crystal; space group; theory; V/N [A^3/atom]; measured
Mg2FeH6 (magnesium iron hydride); Fm-3m; SCAN; 7.1; volume = 7.38 Å³/atom (diffraction)
BeZnSi2P4; Aem2; DFT-r2SCAN; 17.8; -